DFT results

ordered HfS0.5SeTe0.5 (P3m1), lattice parameters set to Ge2SSe2Te values; r2SCAN+rVV10; lowest Γ-point phonon frequency excluding acoustic modes (imaginary reported as negative): 25.79 cm^-1
Li5In4 (P-3m1); r2SCAN; bulk resistivity at room temperature: 13.6 μΩ-cm
rock salt titanium nitride (Fm-3m); r2SCAN; average volume per atom: 9.5 Å3/atom; vs experimental value: volume 9.51 Å³/atom (diffraction)
LuScTi4Co6 (I4/mmm), at 7.5 GPa; r2SCAN; unit cell dimension a: 4.231 angstrom; unit-cell parameter c: 18.32 angstrom; ρ: 7.743 g/cm^3; average nearest-neighbor distance: 2.554 angstrom; minimum distance from Co to its nearest neighbors: 2.494 angstrom; longest Co bond length in the first coordination shell: 2.992 angstrom
Ba2SeS (P4/mmm); r2SCAN; average volume per atom: 35.0 Å3/atom
ordered Na0.5Li0.5CoO2 (R-3m), 1:1 superlattice; PBEsol+U; average volume per atom: 8.5 Å3/atom
BaMgOPo (P6_3mc); PBEsol+D3(BJ)-ATM+SOC; lowest Γ-point phonon frequency excluding acoustic modes (imaginary reported as negative): 41.97 cm^-1
CrFePt2Pd2Cu2 (C222); r2SCAN+rVV10 (remark: not the ground state); E_form: -0.22 eV/atom
ReAlSn (I4mm); RPA@r2SCAN; E_form: -0.09 eV/atom
La2AgCu3 (Pmm2); PBEsol; average volume per atom: 20.9 Å3/atom
YSI (Pmmn); PET-OMAD-S+D3(BJ) (machine-learned potential) (remark: doubtful: it relaxed to a cell whose proportions differ from the given one's by over 8%); E_form: -2.06 eV/atom
Sc4NiCu3 (P4/mmm); r2SCAN; phonon-induced electrical resistivity parallel to the basal plane at 300 K: 20.70 μΩ-cm; phonon resistivity ρph parallel to c at T = 300 K: 23.27 μΩ-cm; λ: 0.445; electron mean free path (EMFP) at 300 K: 4.407 nm